Crystal; Symmetry; experiment; Theory; Volume per atom [Å^3/atom]
tetragonal Pt2Si; -; volume = 15.49 Å³/atom (diffraction); GGA-PBE; 15.8
CsCuS6; P-1; volume = 25.24 Å³/atom (diffraction); optB86b-vdW; 24.8